Calculated properties

With r2SCAN meta-GGA, we obtain for monoclinic intermetallic Ca$_2$Al$_7$ (C2/m, monoclinic) a mean atomic volume of 20 Å³/atom. With r2SCAN0, we obtain for rhombohedral Sr$_3$Ga$_2$O$_6$ (strontium gallium oxide) (R-3, rhombohedral) a mean atomic volume of 16 Å³/atom. With r2SCAN+U, we obtain for CuFeO3 (R-3) an incompressibility of 209 GPa. With r2SCAN meta-GGA, we obtain for a (112) slab of orthorhombic ordered FeGa$_{0.25}$Al$_{0.75}$ (Pmmm, orthorhombic) a γ$_{surf}$ of 1.5 J/m2. With r2SCAN meta-GGA, we obtain for monoclinic intermetallic Fe$_7$Ni$_3$ (C2/m, monoclinic) (spin-paired calculation) a mean atomic volume of 10 Å³/atom. Calculations on trigonal InGeTe$_3$ (P-31m, trigonal) with G0W0 from r2SCAN (with r2SCAN's spin-orbit coupling added) yield a theoretical min. direct gap (G0W0, incl. SOC) of 1.13 eV and a theoretical G0W0+SOC direct–fundamental gap difference of 0.21 eV. Measurements on MnPtSb (F-43m) find a density of 10.38 g/cm³ (C1b, slowly cooled from 850 C, ordered). With r2SCAN meta-GGA, we obtain for half-Heusler MnPtSb a ρ$_{calc}$ of 10.30 g/cc, a decomposition energy ΔE$_d$ (compound minus competing phases) of -40 meV per atom, a cohesive energy per atom of 4.43 eV atom⁻¹ and a total DOS at the Fermi energy of 0.30 per eV per atom. Measurements on Bi4Si3O12 (I-43d) find an optical gap of 4.35 eV (single crystal, transmission cut-off wavelength). Calculations on Bi4Si3O12 (I-43d) with r2SCAN+rVV10 yield a theoretical E$_g$^dir of 4.59 eV.